Calculated properties

Q: What does mBEEF give for NaCaAs [F-43m]?
A: The ΔE_f is -1.0 eV atom⁻¹.

Task: estimate the r²SCAN+SOC result for CaAg2Ga [R-3m].
Answer: ΔE_f -0.2 eV atom⁻¹

Task: estimate the PBEsol+D3(BJ) result for Zn2SiO4 [I-42m] (remark: doubtful: it includes the strain energy of another functional's geometry).
Answer: ΔE_f -2.1 eV atom⁻¹
As measured, Zn2SiO4 (phenakite type, R-3) has a formation enthalpy of -1636.8 kJ/mol, or -2.4235 eV/atom.

Q: What does DFT (r2SCAN) give for Ag2NiSnS4 [Fmm2]?
A: The ΔE_f is -0.3 eV atom⁻¹.

Task: estimate the hybrid DFT (HSE06) result for In3GaNAs3 [Cm].
Answer: ΔE_f -0.1 eV atom⁻¹

Task: estimate the DFT (PBEsol) result for Rb2LiZrOF5 [I4mm].
Answer: ΔE_f -3.1 eV atom⁻¹

Task: estimate the AM05 result for MgAgCu [P4/nmm].
Answer: ΔE_f -0.1 eV atom⁻¹

Q: What does DFT (r2SCAN) give for YNiGe2 [Amm2]?
A: The ΔE_f is -0.4 eV atom⁻¹.

Q: What does vdW-DF give for Cu7Si [Fm-3m]?
A: The ΔE_f is 0.0 eV atom⁻¹.

Q: What does hybrid DFT (HSE06) give for B1 InSe?
A: The ΔE_f is -0.5 eV atom⁻¹.
In the lab, InSe (R3m) shows a formation enthalpy of -118 kJ/mol (at 298 K).

Q: What does PET-MAD-S 1.6 (machine-learned potential) give for AgHg2InSe2S2 [Cm]?
A: The ΔE_f is -0.4 eV atom⁻¹.

Task: estimate the DFT (r2SCAN) result for MoAu5 [Cmmm] (remark: not the ground state).
Answer: ΔE_f 0.2 eV atom⁻¹